* rhombohedral PbSnAs2 (R3m), ε_biax = +1.6% in the (0001) plane: SevenNet-l3i5+D3(BJ) (machine-learned potential) average volume per atom 34.0 Å^3/atom
* hexagonal MoReTe4 (P-6m2), at p = 1 GPa: LDA DOS at the Fermi level 0.683 states/eV per atom, DOS spin polarization near EF 16.51 %, max. atomic spin moment ms 0.396 μ_B
* MgZnSi2O6 (C2/c), +0.75% shear strain between [100] and [010]: r2SCAN mean distance to the closest neighbouring atom 1.695 Å, shortest Zn–neighbor distance in the first coordination shell 1.936 Å, maximum first-shell bond length around zinc 2.040 Å
* Cs2Ca2Cl3Br3 (Pmm2): r2SCAN crystallographic density Dx 3.336 g/cm3, mean distance to the closest neighbouring atom 2.971 Å, a-axis length 5.571 Å, lattice parameter b 7.859 Å, c-axis length 7.867 Å, ⟨d⟩ from the Ca site to its 6 NNs 2.783 Å
* PbCaZr2O6 (I-42m): PBEsol calculated Eg 3.28 eV
* Cu (Fm-3m): AM05 average volume per atom 11.2 Å^3/atom; vs measured: volume = 11.83 Å³/atom (diffraction)
* WMoSe4, ultrathin sheet: GFN1-xTB (tight binding) electron effective mass m* 0.58 m_e
* tetragonal SrCaZr2O6 (P4/mmm): PW91 calculated minimum direct band gap 3.409 eV
* monoclinic FeCo2Ni3 (C2/m), at p = 20 GPa: PBEsol average volume per atom 9.8 Å^3/atom
* Bi2Te3, ultrathin sheet: PBE a-axis length 4.427 Å, mean distance to the closest neighbouring atom 3.123 Å, geometric thickness (center to center of the outermost atoms) 7.572 Å
* hexagonal HfWN2 (P-6): r2SCAN mean density of states in a window of roughly ±0.4 eV centred on EF 0.146 states/eV per atom
* rhombohedral BaTi2HfO6 (R32): PBEsol magnetization M 0.14 μ_B/atom
* orthorhombic CdCoMnO4 (Pmmn): r2SCAN magnetization M 0.86 μ_B/atom
* Lu4GdPd2In4 (Pbam): PBE+U magnetization M 0.69 μ_B/atom
* cubic RbSnBr3 (Pm-3m), ε_biax = +1% in the (111) plane: GW (G0W0 from PBE) calculated Eg 1.23 eV
* rhombohedral Ti4WC2N3 (R3m): PBEsol mean density of states in a window of roughly ±0.2 eV centred on EF 0.403 states/eV per atom
* rhombohedral Sb: PBE maximum zone-centre vibrational frequency of the computational cell 146.0 cm⁻¹
* monoclinic GeSi3O8 (C2), -1% uniaxial strain parallel to [010]: GLLB-SC hole eff. mass (directional harmonic avg.) 3.080 m_e
* MgCdZn2S4 (P3m1), +2% biaxial strain in the (0001) plane: SevenNet-0 (machine-learned potential) strain energy 5.618 meV atom⁻¹, mean in-plane normal stress in the tension-positive convention 1.964 GPa
* In2GaAs3 (P3m1), +1.5% biaxial strain in the (0001) plane: PET-OMat-S+D3(BJ) (machine-learned potential) (remark: without LO-TO splitting) highest-frequency Γ mode without LO–TO splitting 241 cm⁻¹
* trigonal Cd6S2Se3Te (P31m), +2.4% strain along [0001], no Poisson relaxation: HSE06@PBE calculated Eg 1.53 eV
* orthorhombic GeTaCSn (Pmm2): PBE mean density of states in a window of roughly ±0.2 eV centred on EF 0.541 states/eV per atom, mean Fermi speed 4.565 10⁵ m/s
* monoclinic HfSSe (C2/m), sheared by +0.75% between the [010] and [001] axes: PET-OMAD-S+D3(BJ) (machine-learned potential) lowest zone-centre optic mode frequency (negative when imaginary) 60.49 cm⁻¹
* monoclinic Ga3AlAs4 (Pm), ε_biax = -1% in the (001) plane: HSE06@PBE calculated Eg 1.49 eV; vs measured: Ga0.75Al0.25As (alloy, F-43m): band gap = 1.81 eV (film, 300 K, direct, reflectivity)